Calculated properties

1. ordered CdS0.5Se0.5 in P-4m2, No. 115, (001)-plane biaxial strain: +3%: GGA-PBEsol volume per atom 26.8 Å^3/atom
2. Mn2OSe in R-3m, at 15 GPa: GGA-PBEsol volume per atom 11.8 Å^3/atom
3. WHfO4 in Pmn21, No. 31: PET-OMat-S (machine-learned potential) (remark: doubtful: it relaxed to a cell whose proportions differ from the given one's by over 8%) volume per atom 12.5 Å^3/atom
4. NiCuV6 in Pm-3, No. 200: MACE-MPA-0 (machine-learned potential) volume per atom 12.8 Å^3/atom
5. Sn3CdO4 in P4mm, No. 99: optB88-vdW volume per atom 18.9 Å^3/atom
6. Bi4Au in Ccce, No. 68: PET-OMAD-S (machine-learned potential) volume per atom 28.9 Å^3/atom
7. TiC in P-6m2, No. 187: GFN1-xTB (tight binding) volume per atom 10.5 Å^3/atom; vs experimental value: TiC (Fm-3m): volume = 10.13 Å³/atom (diffraction)
8. ordered Ge0.75Sn0.25 in P21/m, No. 11, (001)-plane biaxial strain: -0.8%: GFN1-xTB (tight binding) volume per atom 25.8 Å^3/atom
9. Ti3La2Na2O10 in I4/mmm, No. 139, P = 2 GPa: GGA-PBEsol volume per atom 12.1 Å^3/atom; vs experimental value: Ti3La2Na2O10 (I4/mmm) at ambient pressure: volume = 12.36 Å³/atom (diffraction)
10. B2 CsI: r²SCAN volume per atom 49.1 Å^3/atom; vs experimental value: volume = 47.62 Å³/atom (diffraction)
11. Zn3Hg3TeS2Se3 in P31m, No. 157: Stillinger-Weber (force field) volume per atom 25.2 Å^3/atom
12. CsLuAg8Sb4 in C2/m: GGA-PBE volume per atom 24.1 Å^3/atom
13. Cd2SeTe in R3m, +1.2% biaxial strain in the (0001) plane: PET-OMat-S+D3(BJ) (machine-learned potential) volume per atom 32.1 Å^3/atom
14. ordered Zr0.25Ti1.75N in Amm2, No. 38, uniaxial strain ε = -1% along [001]: r²SCAN volume per atom 12.7 Å^3/atom
15. Cd2AuAg in Fm-3m: r²SCAN volume per atom 18.7 Å^3/atom; vs experimental value: volume = 18.35 Å³/atom (diffraction)
16. HfGe4SiN8 in R3m, No. 160, (10-10)-plane biaxial strain: -0.8%: GGA-PBEsol volume per atom 10.2 Å^3/atom